DFT results

crystal	symmetry	case	observed	method	remark	result
orthorhombic Sc$_2$InF$_7$	Cmmm	-	-	r²SCAN	-	mean electronic relative permittivity 2.847; long-wavelength refractive index (mean over directions) 1.687
monoclinic SnCl$_4$ (tetrachlorostannane)	C2/c	P = 3 GPa	-	rVV10	without LO-TO splitting	highest zone-center phonon frequency 382 cm⁻¹
trigonal VSnS$_3$Se	P3m1	in the unit cell of VPtS$_3$Se	-	rVV10	-	lowest optical phonon at the zone centre (negative if imaginary) 44.77 cm⁻¹
rhombohedral KRhSe$_2$	R3m	-	-	r²SCAN	-	formation energy -0.87 eV per atom
orthorhombic SiS2	Ibam	-2.25% uniaxial strain along [010], other dimensions held	-	SevenNet-l3i5+D3(BJ) (machine-learned potential)	-	energy relative to the unstrained cell 0.673 meV/atom; uniaxial stress, positive in tension -0.429 GPa
hexagonal Zn$_3$SeTe$_2$	P6$_3$mc	-	-	SOGGA	-	volume 25.8 Å³ per atom
orthorhombic Ge$_5$C	Imm2	-	-	LDA	-	volume 17.8 Å³ per atom
Cu3VS3Se	R3m	-	-	WC	-	theoretical band gap 0.96 eV
Zr4Ta4Ag3Au	I4mm	-	-	GGA-PBEsol	-	longitudinal speed of sound in a polycrystal 4.331 km/s; transverse speed of sound in a polycrystal 2.160 km/s; elastic Debye temperature 272.2 K
hexagonal SnFe$_3$Ge$_2$	P6/mmm	-	-	HSE	-	lowest optical phonon at the zone centre (negative if imaginary) 57.56 cm⁻¹
orthorhombic Bi$_2$O$_2$S (bismuth oxysulphide)	Pnnm	P = 16 GPa	Bi2O2S (Pnnm): a = 3.874 Å (X-ray diffraction, on the paper's own axes)	r²SCAN	-	lattice constant a 3.700 Å; lattice constant b 11.39 Å; lattice constant c 3.700 Å; density 10.27 g/cm³; mean distance to the nearest neighbour 2.406 Å; shortest distance from S to its first shell of neighbours 3.055 Å
tetragonal Al$_2$CO (aluminium monoxycarbide)	P$\bar{4}$m2	-	Al2CO (wurtzite type, P63mc): density = 3.09 g/cm³ (X-ray density, x-ray diffraction)	HSE	-	lattice constant a 3.276 Å; lattice constant c 4.117 Å; density 3.080 g/cm³; mean distance to the nearest neighbour 1.924 Å; mean distance from Al to its 4 nearest neighbours 1.935 Å
SrPd2SiAs	I4mm	-	-	PET-OMAD-S (machine-learned potential)	-	bulk modulus 97 GPa
rhombohedral Tl$_2$PbGeBr$_6$	R3	-	-	GGA-PBEsol	-	static dielectric constant 47.6
Lu$_2$Zr$_2$O$_7$ pyrochlore	-	-	-	MACE-MPA-0 (machine-learned potential)	-	bulk modulus 166 GPa
MoSi2-type AlAu2	I4/mmm	-	AlAu2 (γ): formation enthalpy = -104.7 kJ/mol, or -0.3617 eV/atom	TPSS	doubtful: it includes the strain energy of another functional's geometry	formation energy -0.32 eV per atom
tetragonal Ca$_2$IrH$_5$	I4mm	-	-	SOGGA	doubtful	static dielectric constant 13.7
tetragonal CaPdAl$_6$	P4/mmm	biaxial ε$_∥$ = -1.6%, (001) plane	-	vdW-DF-cx	doubtful	energy relative to the unstrained cell 2.953 meV/atom
orthorhombic GeSi$_5$	Imm2	-	-	PBE0-1/3	-	theoretical smallest direct gap 2.784 eV
tetragonal In$_2$Au$_4$PBi	I4/mmm	-	-	HISS	doubtful: it relaxed to a cell whose proportions differ from the given one's by over 8%	volume 22.0 Å³ per atom
rhombohedral CsSnP	R3m	-	-	GGA-PBEsol	-	hole mass (harmonic mean over directions) 0.336 m_e; shear modulus (Hill average) 18.08 GPa; Young's modulus (Hill average) 45.00 GPa; elastic constant C11 55.40 GPa; elastic constant C12 19.59 GPa
Sc3AlO	Pmmm	on the lattice of Sc3InO	-	r²SCAN	-	mean distance to the nearest neighbour 2.397 Å; mean distance from the Al site to its 12 nearest neighbours 3.179 Å
pyrochlore lutetium dititanate	-	-	-	r2SCAN+D3(BJ)-ATM	-	mean electronic relative permittivity 5.473; long-wavelength refractive index (mean over directions) 2.339; birefringence (extraordinary less ordinary index) 0.000
tetragonal ScZr$_2$Al	I$\bar{4}$m2	-	-	r²SCAN	-	formation energy -0.27 eV per atom
LiSrCuF6	P312	-	-	GGA-PBEsol	-	elastic constant C44 38.32 GPa; largest spin moment on one atom 1.129 μB; Poisson's ratio (Hill average) 0.308; longitudinal speed of sound in a polycrystal 4.983 km/s; transverse speed of sound in a polycrystal 2.625 km/s; elastic Debye temperature 370.7 K
monoclinic GaAlB$_2$N$_4$	Cm	-	-	GGA-PBEsol	-	lowest optical phonon at the zone centre (negative if imaginary) 197.1 cm⁻¹; mean electronic relative permittivity 5.210; long-wavelength refractive index (mean over directions) 2.283
InGaS2Se	Cmc21	-1.5% uniaxial strain along [010]	-	evGW@r2SCAN	-	theoretical band gap 2.75 eV
rhombohedral Cd$_3$Al$_2$Te$_6$	R3	-	-	r2SCAN+D4	-	mean electronic relative permittivity 6.869; long-wavelength refractive index (mean over directions) 2.621
CaTiPt2Sn	I-4m2	on the lattice of CaTiPt2Al	-	r²SCAN	-	density of states within about 0.2 eV of the Fermi level 0.642 states/eV per atom
As3PTe6	Pm	-	-	HSE06+D3(BJ)	-	volume 25.5 Å³ per atom
Rb2InBiI6	R3, no. 146	at 3 gigapascals	-	r²SCAN	-	theoretical band gap 1.07 eV
TaVIr2O8	Immm	-	-	SCAN	-	density of states within about 0.4 eV of the Fermi level 0.298 states/eV per atom; spin polarisation near the Fermi level 19.67 %; largest spin moment on one atom 1.222 μB